Simulation summary

TlHgCl3(0 0 1) (Pnma) (13.9 Å film) was studied in HISS, where its computed direct band gap equals 4.283 eV. Experimentally, bulk TlHgCl3 (Pnma) has a band gap of 2.74 eV (single crystal, 292 K, optical absorption edge). ordered Ba0.5Ca0.5ZnSn(11-20) (P-3m1) (4.7 Å film) was studied in HSE06 (remark: doubtful), where its computed direct band gap equals 0.345 eV.